DFT results

According to r2SCAN meta-GGA, Zr6CO2 (#162) has a volume of 16 A^3/atom. According to r2SCAN+rVV10, Ta3ZrLaO11 (#182) has a volume of 13 A^3/atom. At the r2SCAN meta-GGA level, Pd9Zr2Tm (#123) shows a volume of 16 A^3/atom. At the HSE06 hybrid DFT level, W2Zn2Li2O9 (#165) shows a volume of 11 A^3/atom. At the r2SCAN+U+rVV10 level, HgNi2O4 (I41/amd) shows a volume of 11 A^3/atom. At the r2SCAN meta-GGA level, Ga2Te3 (Imm2) shows a volume of 32 A^3/atom. At the r2SCAN meta-GGA level, CuSbSe (#31) shows a volume of 21 A^3/atom. According to HSE06 hybrid DFT, KBiO2 (C2/c) has a volume of 20 A^3/atom. Measurements on it find a volume of 18.92 Å³/atom (diffraction). At the r2SCAN+U level, Nb8Co7CuLa8Ca8O48 (#1) shows a volume of 12 A^3/atom. At the r2SCAN meta-GGA level, Re2NaO6 (#225) shows a volume of 12 A^3/atom. At the HSE06 hybrid DFT level, Zn2CaP2 (#164) shows a volume of 19 A^3/atom. Experiment gives it a volume of 19.31 Å³/atom (diffraction). According to r2SCAN+rVV10, AuErSrTe3 (#63) has a volume of 30 A^3/atom. According to r2SCAN meta-GGA, Hg4MgTe5 (#119) has a volume of 35 A^3/atom. According to r2SCAN meta-GGA, Zr5C3As2 (R-3m) has a volume of 16 A^3/atom. According to r2SCAN meta-GGA, Ga5VTi6 (#10) has a volume of 16 A^3/atom. At the HSE06 hybrid DFT level, NaNdTiO4 (P4/nmm) shows a volume of 13 A^3/atom. According to HSEsol, In16Cd7HgBr32 (#12) has a volume of 32 A^3/atom. According to r2SCAN meta-GGA, Al3Co4Fe (#123) has a volume of 11 A^3/atom. At the HSE06+D3 level, wolframite-type scandium tantalate (#13) shows a volume of 11 A^3/atom. At the r2SCAN meta-GGA level, AlCoFe6 (#160) shows a volume of 12 A^3/atom. According to r2SCAN meta-GGA, 3C-silicon carbide has a volume of 10 A^3/atom. As measured, SiC (F-43m) has a volume of 10.35 Å³/atom (diffraction). According to r2SCAN meta-GGA, NiNbAs (#62) has a volume of 14 A^3/atom. According to r2SCAN meta-GGA, Ga7InN8 (#8) has a volume of 12 A^3/atom. According to r2SCAN+rVV10, LaGeI (P-3m1) has a volume of 32 A^3/atom. At the r2SCANh level, Ti16CdSr7Ba8O48 (#107) shows a volume of 12 A^3/atom. At the r2SCAN meta-GGA level, Nd2Ni12P7 (P-6) shows a volume of 13 A^3/atom. According to r2SCAN+rVV10, AlGaTe3 (#9) has a volume of 31 A^3/atom. According to r2SCAN+D4, MoSeS (molybdenum sulfide selenide) (#62) has a volume of 20 A^3/atom. According to r2SCAN+rVV10, Li2ThTe3 (C2/m) has a volume of 29 A^3/atom. At the r2SCAN meta-GGA level, antifluorite dirubidium oxide shows a volume of 26 A^3/atom. When Rb2O (Fm-3m) is measured, the volume is 25.52 Å³/atom (diffraction). According to r2SCAN+rVV10, Ga4Na (#139) has a volume of 19 A^3/atom. As measured, it has a volume of 20.17 Å³/atom (diffraction). At the r2SCAN meta-GGA level, ZrLa4N4 (#166) shows a volume of 19 A^3/atom.